Computed values

crystal  space group  system  experiment  method  remark  atomic volume [Å^3/atom]
marcasite-type FeSe2  Pnnm  +2.4% uniaxial strain along [010]  unstrained FeSe2 (Pnnm): volume = 16.58 Å³/atom (diffraction)  DFT-LDA  doubtful  16